PBE gives a (100)-oriented surface of rutile-type zirconium dioxide (#136) (7.4 Å slab) an ionization potential (IP) of 7.42 eV. PBEsol predicts that the (001) surface of TaMo2 (Cmcm) (11.2 Å film) has a work function of 4.61 eV. LDA gives a 2D sheet of GeBi2Se2Te2 (#160) (number of layers: 1) (remark: doubtful) an ionization potential (IP) of 5.23 eV. PBEsol predicts that a Si atom occupying a Sb lattice site in a sheet of BiSbSeTe2 (1-in-4 replacement) (remark: doubtful) has a work function of 4.72 eV. SevenNet-0 (machine-learned potential) predicts that a neutral Zr interstitial in HfZrO4 (P-4m2) (under -0.75% of biaxial strain in the (001) plane, 24-atom cell, from the pure elements) has a ΔEf of 5.71 eV. PBEsol predicts that the (11-20) surface of Zn2PI (P3m1) (4.0 Å film) has a specific surface energy of 0.27 J m⁻². LDA gives a neutral N vacancy in AlBNP (#160) (calculated in a cell of 28 atoms) a computed widest DOS gap near the Fermi level EF of 0.974 eV and a computed energy gap between occupied and unoccupied states of 0.000 eV. PBE predicts that a (100)-oriented surface of NbVO4 (#44) (6.0 Å slab) has a mean nearest-neighbour distance of 1.850 Å, a film thickness (nucleus to nucleus) of 5.233 Å and a shortest interatomic distance d_min of 1.814 Å. MACE-MPA-0 (machine-learned potential) gives HgNa2O2 (#139) a volume of 16.4 Å^3/atom. Measurements on it find a volume of 15.58 Å³/atom (diffraction). PBE+D3(BJ) gives Sb2SeTe2 (R3m) an a-axis lattice constant of 4.187 Å, a c-axis lattice parameter of 29.02 Å, a theoretical density of 6.532 g/cm3, a mean nearest-neighbour distance of 2.948 Å and a mean interlayer spacing ⟨d⟩ of 9.674 Å. GFN1-xTB (tight binding) predicts that TaSi5Ge6 (#115) has a density of states within about 0.4 eV of the Fermi energy of 0.597 states/eV per atom. LDA predicts that a (11-20)-oriented surface of Si3CGe2 (#156) (3.6 Å slab) has a computed smallest valence-to-conduction band gap at the same k-point of 0.721 eV. PBE gives a (110)-oriented surface of vacancy-ordered double perovskite cesium hexachloroplumbate(IV) (3.8 Å slab) a specific surface energy of 0.09 J m⁻². HSE06 predicts that an In atom occupying a Zn lattice site (next to 1 S and 3 Se) in Zn2SSe (#156) (1-in-18 replacement) (remark: doubtful: the k-mesh, or the interpolation on it, may be too coarse) has a computed widest DOS gap near the Fermi level EF of 1.889 eV. PBEsol gives a (11-20)-oriented surface of beta-copper(I) chloride (5.6 Å slab) an ionization potential (IP) of 5.51 eV. PBEsol predicts that a (11-20)-oriented surface of InTi2C (#194) (6.2 Å slab) has a work function of 3.56 eV. r²SCAN+D3(BJ) predicts that a 2D sheet of brucite MgH2O2 (3L) has a reciprocal of the direction-averaged inverse hole effective mass of 1.044 m₀. LDA gives a 2D sheet of NbSe2 (niobium diselenide) (#194) (4L) a work function of 5.83 eV. Experiment gives NbSe2 (P63/mmc) a work function of 5.9 eV. PBE+D3(BJ) gives ZnMgCl4 (#12) a CBM effective mass of 0.47 m₀. PBEsol predicts that a (100)-oriented surface of CdAg3 (#58) (5.0 Å slab) has a density of states within about 0.2 eV of the Fermi energy of 0.384 states/eV per atom. vdW-DF-cx gives a (001)-oriented surface of rutile tin dioxide (4.8 Å slab) an electron affinity (EA) of 5.96 eV. In experiments on SnO2 (P42/mnm), the electron affinity is 4.9 eV. LDA predicts that BiLi3S3 (#161) has a computed widest DOS gap near the Fermi level EF of 2.388 eV and a computed energy gap between occupied and unoccupied states of 2.388 eV. revPBE predicts that Si5C3 (#215) has an E_form of 0.16 eV per atom. RPBE predicts that a (0001)-oriented surface of D019 CdMg3 (5.1 Å slab) has a density of states within about 0.2 eV of the Fermi energy of 0.371 states/eV per atom.